Simulation summary

We ran DFT-r2SCAN on the (10-11) surface of SnBr2 (space group P63/m) (8.1 Å film) and found that its calculated band-gap energy is 3.22 eV. Measurements on bulk SnBr2 (Pnma) find a band gap of 3.4 eV (powder, 300 K, diffuse reflectance).
When tetragonal CoTa4Si (space group P4/mcc) is calculated with DFT-HSE06, the calculated band-gap energy is 0.00 eV.
We ran DFT (LDA) on the (010) surface of TiGa2F8 (space group C2/m) (10.3 Å film) and found that its calculated band-gap energy is 1.31 eV.
We ran PBEsol0 on orthorhombic Au2CsAs (space group Cmcm) and found that its calculated band-gap energy is 2.17 eV.
We ran TASK on a thin (100)-oriented layer of RuB2 (ca. 10 Å thick) and found that its calculated band-gap energy is 0.00 eV.
We ran HISS on the tetragonal SnPb3Se3Te (110) surface (space group P4mm) (15.7 Å thick film) and found that its calculated band-gap energy is 0.54 eV.
When cubic NbHfBa2O6 (space group Fm-3m) is calculated with HSE03, the calculated band-gap energy is 0.00 eV.
We ran DFT-PBEsol on the (10-10) surface of TiCoAl (space group P-62m) (19.9 Å film) and found that its calculated band-gap energy is 0.00 eV.
When MgCdZn2Se4 (space group Cm) is calculated with GW (G₀W₀@r2SCAN), the calculated band-gap energy is 2.14 eV.
When the antifluorite IrK2Br6 (111) surface (17.6 Å thick film) is calculated with DFT-PBEsol, the calculated band-gap energy is 0.00 eV.
When the tetragonal NbScSi (100) surface (space group P4/nmm) (5.8 Å thick film) is calculated with optB86b-vdW, the calculated band-gap energy is 0.00 eV.
We ran r2SCAN+D4 on the orthorhombic Ga2Ag5Ba (010) surface (space group Immm) (7.5 Å thick film) and found that its calculated band-gap energy is 0.00 eV.
When tetragonal Th2Ge (space group I4/mcm) is calculated with N12, the calculated band-gap energy is 0.00 eV.
When the hexagonal Os2B3 (10-10) surface (space group P63/mmc) (7.6 Å thick film) is calculated with BEEF-vdW, the calculated band-gap energy is 0.00 eV.
We ran DFT-HSE06 on the tetragonal Zn2BeMgO4 (100) surface (space group I-42m) (6.6 Å thick film) and found that its calculated band-gap energy is 1.80 eV.
When tetragonal PtRh (space group P4/nmm) is calculated with DFT-r2SCAN, the calculated band-gap energy is 0.00 eV.